Benchmark for RbYP2O7 (P21/c)

Volume: calculated: DFT-r2SCAN 16.18 Å³/atom | experiment: 15.96 Å³/atom (293 K, diffraction)